Calculated properties

Calculations on KCsAs2O6 (No. 4) with r2SCAN meta-GGA yield an energy of formation of -1.66 eV per atom.
Calculations on Ag3P11 (No. 8) with DFT (PBE) yield a net moment of 0.00 μB per atom.
With HSE06 hybrid DFT, we obtain for CsBF4 (No. 125) a volume of 18.7 Å³ per atom. When CsBF4 (Pnma) is measured, the volume is 18.12 Å³/atom (diffraction).
With DFT (PBE), we obtain for CrMn2LiO6 (No. 146) a density of 4.70 g/cm³, an energy above competing phases of 33 meV/atom and a cohesive energy of 5.08 eV/atom.
Calculations on Ca2CrVO6 (Ima2) with r2SCAN+U yield a density of 4.16 g/cm³.
With r2SCAN+rVV10, we obtain for Au5Cs3Te4 (No. 12) an energy of formation of -0.56 eV per atom.
Calculations on CdCN2 (No. 160) with r2SCAN+rVV10 (remark: the crystal is unstable) yield an energy given off on taking up O2 of 5.08 eV per molecule.
With r2SCAN meta-GGA, we obtain for monoclinic Ga2S3 a net moment of 0.00 μB per atom.
Calculations on PbNa4O4 (No. 2) with r2SCAN meta-GGA yield a volume of 15.4 Å³ per atom.
With r2SCAN meta-GGA, we obtain for In4SbP3 (No. 121) a net moment of 0.00 μB per atom.
With r2SCAN meta-GGA, we obtain for Mn3Lu2Si5 (No. 128) a volume of 14.8 Å³ per atom.
With r2SCAN+U+rVV10, we obtain for TiMnLiI6 (No. 146) a volume of 33.4 Å³ per atom.
Calculations on LiLa2VO6 (R-3) with G0W0 with the Bethe-Salpeter equation (from r2SCAN) (remark: estimated for the indirect exciton, with the direct one at 2.66 eV) yield a computed optical gap by G0W0 and the Bethe-Salpeter equation of 2.47 eV.
Calculations on Sr2CuO2Br2 (I4/mmm) with r2SCAN+rVV10 yield a shear modulus of 32 GPa and a Young's modulus of 78 GPa.
With r2SCAN+rVV10, we obtain for KNaAu2O4 (Amm2) a bulk modulus of 68 GPa.
Calculations on Pd2BiNaF8 (No. 97) with HSE06 hybrid DFT yield a computed band gap of 3.23 eV.
Calculations on La2RbBr5 (No. 140) with r2SCAN+rVV10 yield a volume of 31.2 Å³ per atom.
With DFT (PBE), we obtain for FeRhF6 (R-3) a largest atomic moment of 3.77 μB, a magnetisation of 0.00 T and a lead of parallel spins over the best other order of -11 meV per magnetic atom.
Calculations on GaMgAgF6 (No. 74) with r2SCAN meta-GGA yield an energy of formation of -2.82 eV per atom.
With DFT (PBE), we obtain for VLiRb2Se4 (No. 70) a net moment of 0.00 μB per atom.
Calculations on SnCdCa (No. 189) with r2SCAN+rVV10 yield a net moment of 0.00 μB per atom.
Calculations on pyrochlore Tc2Sm2O7 with r2SCAN meta-GGA (remark: 4f moments left out) yield a largest atomic moment of 1.71 μB, a magnetisation of 0.00 T and a lead of parallel spins over the best other order of -58 meV per magnetic atom.
Calculations on MoMn2Cl7 (No. 5) with r2SCAN+rVV10 yield an energy of formation of -1.48 eV per atom.
With r2SCAN+rVV10, we obtain for Be4YKN4 (No. 140) an energy of formation of -1.25 eV per atom.